Formula, Space group, lab value, Functional, Remark, Result
GeLi2N2, No. 139, -, GGA-PBEsol, -, second-order elastic constant C44 -0.29 GPa
NbZr2CN2, P3m1, -, PET-OMAD-S (machine-learned potential), -, second-order elastic constant C44 184.5 GPa; isotropic Poisson ratio (VRH) 0.254; isotropic aggregate V_P 7.658 km/s; aggregate shear-wave velocity V_S 4.400 km/s; Debye characteristic temperature from elastic data 642.9 K
scheelite-type MoO4Sr, -, "C44 35 GPa (tetragonal), Poisson's ratio 0.3, longitudinal speed of sound 5.106 km/s (298 K, Hill average from single-crystal elastic constants, ultrasonic pulse), transverse speed of sound 2.83 km/s (298 K, Hill average from single-crystal elastic constants, ultrasonic pulse), Debye temperature 252 K (scheelite, from elastic constants)", PET-OMAD-S (machine-learned potential), -, second-order elastic constant C44 32.93 GPa; isotropic Poisson ratio (VRH) 0.298; isotropic aggregate V_P 4.853 km/s; aggregate shear-wave velocity V_S 2.603 km/s; Debye characteristic temperature from elastic data 356.1 K
Ti4CN3, P4/mmm, -, PET-OMAD-S (machine-learned potential), -, second-order elastic constant C44 145.4 GPa; isotropic Poisson ratio (VRH) 0.234; isotropic aggregate V_P 9.644 km/s; aggregate shear-wave velocity V_S 5.683 km/s; Debye characteristic temperature from elastic data 887.8 K
HgSe2Zn, No. 156, -, PET-OMat-S (machine-learned potential), -, second-order elastic constant C44 17.24 GPa; isotropic Poisson ratio (VRH) 0.325; isotropic aggregate V_P 3.337 km/s; aggregate shear-wave velocity V_S 1.698 km/s; Debye characteristic temperature from elastic data 188.6 K
Hf2ZrCN2, P-3m1, -, PET-OMat-S (machine-learned potential), -, second-order elastic constant C44 165.1 GPa; isotropic Poisson ratio (VRH) 0.242; isotropic aggregate V_P 6.287 km/s; aggregate shear-wave velocity V_S 3.668 km/s; Debye characteristic temperature from elastic data 527.2 K
Al2CuNi, No. 225, -, DFT-LDA, -, second-order elastic constant C44 122.2 GPa; isotropic Poisson ratio (VRH) 0.316; isotropic aggregate V_P 6.506 km/s; aggregate shear-wave velocity V_S 3.378 km/s; Debye characteristic temperature from elastic data 493.3 K
AlBPSb, No. 156, -, MACE-MPA-0 (machine-learned potential), -, second-order elastic constant C44 30.71 GPa; isotropic Poisson ratio (VRH) 0.295; estimated Vickers hardness (empirical correlation) 6.196 GPa; isotropic aggregate V_P 6.002 km/s; aggregate shear-wave velocity V_S 3.237 km/s; Debye characteristic temperature from elastic data 395.0 K
BeTa2, No. 140, -, PET-OMAD-S (machine-learned potential), -, second-order elastic constant C44 119.2 GPa; isotropic Poisson ratio (VRH) 0.259; isotropic aggregate V_P 4.628 km/s; aggregate shear-wave velocity V_S 2.639 km/s; Debye characteristic temperature from elastic data 358.5 K
B2NP, P3m1, -, GGA-PBEsol, -, second-order elastic constant C44 167.5 GPa; isotropic Poisson ratio (VRH) 0.166; estimated Vickers hardness (empirical correlation) 29.09 GPa; isotropic aggregate V_P 12.30 km/s; aggregate shear-wave velocity V_S 7.781 km/s; Debye characteristic temperature from elastic data 1240 K
Li2PdSb, No. 216, -, GGA-PBEsol, -, second-order elastic constant C44 59.94 GPa; isotropic Poisson ratio (VRH) 0.317
zinc-blende AlP, No. 216, "microindentation hardness 5.5 GPa, Debye temperature 687 K (300 K)", GGA-PBEsol, -, second-order elastic constant C44 59.79 GPa; isotropic Poisson ratio (VRH) 0.275; estimated Vickers hardness (empirical correlation) 6.945 GPa; isotropic aggregate V_P 7.933 km/s; aggregate shear-wave velocity V_S 4.419 km/s; Debye characteristic temperature from elastic data 535.9 K
C2NbTa, No. 123, -, MACE-MPA-0 (machine-learned potential), -, second-order elastic constant C44 165.3 GPa; isotropic Poisson ratio (VRH) 0.268; isotropic aggregate V_P 7.577 km/s; aggregate shear-wave velocity V_S 4.268 km/s; Debye characteristic temperature from elastic data 629.7 K
CNbTa, No. 156, -, PET-OMat-S (machine-learned potential), -, second-order elastic constant C44 78.80 GPa; isotropic Poisson ratio (VRH) 0.300; isotropic aggregate V_P 5.633 km/s; aggregate shear-wave velocity V_S 3.011 km/s; Debye characteristic temperature from elastic data 414.2 K
AgNi, No. 141, -, EAM (force field), -, second-order elastic constant C44 49.87 GPa; isotropic Poisson ratio (VRH) 0.403
TiRhAl2, P-6m2, -, PET-MAD-S 1.6 (machine-learned potential), -, second-order elastic constant C44 74.52 GPa; isotropic Poisson ratio (VRH) 0.310; isotropic aggregate V_P 5.952 km/s; aggregate shear-wave velocity V_S 3.125 km/s; Debye characteristic temperature from elastic data 419.2 K
rock-salt SbSc, -, -, GGA-PBEsol, -, second-order elastic constant C44 23.97 GPa; isotropic Poisson ratio (VRH) 0.275; isotropic aggregate V_P 4.666 km/s; aggregate shear-wave velocity V_S 2.601 km/s; Debye characteristic temperature from elastic data 296.8 K
Ag2CuTi, No. 156, -, PET-OMat-S (machine-learned potential), -, second-order elastic constant C44 25.52 GPa; isotropic Poisson ratio (VRH) 0.389; isotropic aggregate V_P 3.960 km/s; aggregate shear-wave velocity V_S 1.689 km/s; Debye characteristic temperature from elastic data 224.6 K
RhRu, No. 164, -, PET-OMAD-S (machine-learned potential), -, second-order elastic constant C44 134.6 GPa; isotropic Poisson ratio (VRH) 0.278; isotropic aggregate V_P 6.429 km/s; aggregate shear-wave velocity V_S 3.564 km/s; Debye characteristic temperature from elastic data 497.8 K
TiHfCP, P3m1, -, PET-MAD-S 1.6 (machine-learned potential), -, second-order elastic constant C44 85.12 GPa; isotropic Poisson ratio (VRH) 0.280; isotropic aggregate V_P 5.910 km/s; aggregate shear-wave velocity V_S 3.269 km/s; Debye characteristic temperature from elastic data 451.2 K
GeSiW2, No. 187, -, PET-MAD-S 1.6 (machine-learned potential), -, second-order elastic constant C44 217.8 GPa; isotropic Poisson ratio (VRH) 0.232; isotropic aggregate V_P 5.680 km/s; aggregate shear-wave velocity V_S 3.357 km/s; Debye characteristic temperature from elastic data 445.1 K
BaHg, No. 166, -, PET-OMAD-S (machine-learned potential), -, second-order elastic constant C44 13.05 GPa; maximum zone-centre phonon frequency ω_max of the modelled cell 76.70 cm^-1; isotropic Poisson ratio (VRH) 0.276; isotropic aggregate V_P 2.360 km/s; aggregate shear-wave velocity V_S 1.313 km/s; Debye characteristic temperature from elastic data 133.9 K
AlBNP, No. 156, -, PET-OMAD-S (machine-learned potential), -, second-order elastic constant C44 69.01 GPa; isotropic Poisson ratio (VRH) 0.247; isotropic aggregate V_P 10.00 km/s; aggregate shear-wave velocity V_S 5.799 km/s; Debye characteristic temperature from elastic data 851.0 K
wurtzite InN, No. 186, "nanoindentation hardness 8.8 GPa (295 K, nanoindentation on the basal faces), Debye temperature 660 K (calorimetric, fit over narrow temperature range, heat capacity Debye fit); InN (P63mc): C44 55 GPa (film, grazing-incidence inelastic x-ray scattering)", GGA-PBEsol, -, second-order elastic constant C44 47.80 GPa; isotropic Poisson ratio (VRH) 0.324; estimated Vickers hardness (empirical correlation) 8.152 GPa; isotropic aggregate V_P 5.478 km/s; aggregate shear-wave velocity V_S 2.797 km/s; Debye characteristic temperature from elastic data 374.2 K
O3-type CoNaO2, -, -, GGA-PBEsol, -, second-order elastic constant C44 76.85 GPa; maximum zone-centre phonon frequency ω_max of the modelled cell 576.9 cm^-1; isotropic Poisson ratio (VRH) 0.246; isotropic aggregate V_P 7.366 km/s; aggregate shear-wave velocity V_S 4.276 km/s; Debye characteristic temperature from elastic data 672.4 K
fcc Pt, -, "C44 76.5 GPa (single crystal, 300 K), plasma energy 6.6 eV (300 K, infrared Drude fit), Poisson's ratio 0.39, longitudinal speed of sound 3.96 km/s (polycrystal, 293 K), transverse speed of sound 1730 m/s (293 K)", r²SCAN, -, second-order elastic constant C44 53.27 GPa; unscreened plasma energy averaged over polarisation directions 8.849 eV; (ρλ)_avg over directions 3.604 10⁻¹⁶ Ω m²; isotropic Poisson ratio (VRH) 0.416; isotropic aggregate V_P 3.994 km/s; aggregate shear-wave velocity V_S 1.513 km/s
Ti2RuAl, P4/mmm, -, MACE-MPA-0 (machine-learned potential), -, second-order elastic constant C44 69.20 GPa; isotropic Poisson ratio (VRH) 0.333; isotropic aggregate V_P 5.550 km/s; aggregate shear-wave velocity V_S 2.775 km/s; Debye characteristic temperature from elastic data 374.6 K
KO2Sc, No. 166, -, PET-OMAD-S (machine-learned potential), -, second-order elastic constant C44 45.53 GPa; isotropic Poisson ratio (VRH) 0.241; isotropic aggregate V_P 7.223 km/s; aggregate shear-wave velocity V_S 4.221 km/s; Debye characteristic temperature from elastic data 586.3 K
AgInLi2, No. 216, -, GGA-PBEsol, -, second-order elastic constant C44 42.34 GPa; isotropic Poisson ratio (VRH) 0.318
AgAlCuTi, No. 99, -, SevenNet-0 (machine-learned potential), doubtful: it relaxed to a cell whose proportions differ from the given one's by over 8%, second-order elastic constant C44 70.31 GPa; isotropic Poisson ratio (VRH) 0.368; isotropic aggregate V_P 5.090 km/s; aggregate shear-wave velocity V_S 2.329 km/s; Debye characteristic temperature from elastic data 317.8 K
AsLiO3, No. 167, -, SevenNet-l3i5+D3(BJ) (machine-learned potential), -, second-order elastic constant C44 19.61 GPa; isotropic Poisson ratio (VRH) 0.272; isotropic aggregate V_P 4.363 km/s; aggregate shear-wave velocity V_S 2.441 km/s; Debye characteristic temperature from elastic data 365.7 K
PtAg, P4/mmm, -, PET-MAD-S 1.6 (machine-learned potential), -, second-order elastic constant C44 48.31 GPa; isotropic Poisson ratio (VRH) 0.387; isotropic aggregate V_P 3.585 km/s; aggregate shear-wave velocity V_S 1.540 km/s; Debye characteristic temperature from elastic data 204.8 K